Simulation summary

Sr₂Hf₃Te₂ [I4/mmm] by r2SCAN => surface energy for the energetically favored orientation and termination 0.34 J m⁻², work function Φ for the most stable facet and termination 2.47 eV
Ba2Bi2O7 [R-3m] by r²SCAN+rVV10 => G-modulus 57 GPa, tensile modulus 146 GPa
RuSi₂ [Cmce] by r²SCAN+rVV10 => computed band gap 0.79 eV
CaLu₂O₄ [Fd3̄m] by r2SCAN => volume per atom 15.0 Å3/atom [measured: CaLu2O4 (Pnma): volume = 13.29 Å³/atom (diffraction)]
Ga₂Al₇ [P3̄m1], (0001) facet by r2SCAN => specific surface energy 0.40 J m⁻²
WMoB₈ [P6̄m2], (202̄3) facet by r2SCAN => specific surface energy 3.28 J m⁻²
CuMgZnTe₃ [C2/m] by r²SCAN+rVV10 => enthalpy of formation -0.42 eV/atom
MgPd₂Zn [I4/mmm] by r2SCAN => theoretical density 8.56 g/cm³, E_hull (compound itself excluded from the hull) -6 meV per atom, cohesive energy E_c 3.51 eV/atom, density of states at the Fermi energy 0.21 per eV per atom
TaVC₂ [I4₁/amd], interstitial H by r2SCAN => net cell magnetic moment change ΔM for one added H atom 0.08 μB
Cu₆IrO₈ [P1̄], (0 1 1) facet, slab: large by r2SCAN => ΔE_H₂O* (r2SCAN) -1.20 eV, ΔE_NH₃* (r2SCAN) -1.58 eV, E_ads(H₂O) − E_ads(NH₃) (r2SCAN) 0.39 eV
PtCd₃ [Pm3̄m] by r2SCAN => G-modulus 29 GPa, tensile modulus 79 GPa
TaW₂Pt [P4/nmm], (0 0 1) facet by r2SCAN => electron work function 5.31 eV
Nb₃Pt₂B₇ [P3̄m1] by r2SCAN => volume per atom 10.1 Å3/atom
vanadium pentoxide (V₂O₅) [P4₂/m] by r²SCAN+D4 => volume per atom 11.8 Å3/atom [measured: V2O5 (Pmmn): volume = 12.91 Å³/atom (diffraction)]
Ag4Zn7Al4GeTe16 [P-4], carriers: holes by HSE06 with spin-orbit coupling where it matters, at 300 K => m*_DOS,h (HSE06) 0.79 m_0
Ca₂Y₄O₄TeF₆ [I4/mmm], interstitial H by the study of a defect (r²SCAN, against HSE06's band edges) => ΔE_f of the defect at midgap under optimal growth conditions for its formation 1.53 eV
Zr8N9 [P-3m1] by r2SCAN => average surface energy γ_avg of the Wulff particle 0.81 J m⁻², Wulff area fraction of the main facet family 58 %, equilibrium morphology flatness 2.91, elongation ratio of the Wulff shape 1, sphericity of the Wulff shape 0.71, formation energy of a 5 nm nanoparticle -1.728 eV/atom
ι-Ce₇O₁₂ by r2SCAN => volume per atom 15.6 Å3/atom [measured: volume = 15.64 Å³/atom (diffraction)]
Mo₂IrPt [Pmma], (1 0 0) facet by r2SCAN => electron work function 5.01 eV
In₅Bi₃O [I4/mcm], (3 1 0) facet by r²SCAN+rVV10 => specific surface energy 0.49 J m⁻²
Mn5AlB6 [Pmmm] by r2SCAN => maximum local moment m_max 2.61 μB, μ_0M 0.00 T, abs(P(E_F)) 0.00 %, E(lowest non-FM order) − E(FM) -39 meV per magnetic atom
Co₆Ir₂Ga₇Al₂ [P3̄m1], (0001) facet, no spin by PBEsol => electron work function 4.70 eV
ThRu₂Be₂ [Fddd], (0 1 0) facet by r2SCAN => electron work function 4.25 eV
Ho₃CuGeS₇ [P6₃], (202̄1) facet by r2SCAN => specific surface energy 0.77 J m⁻²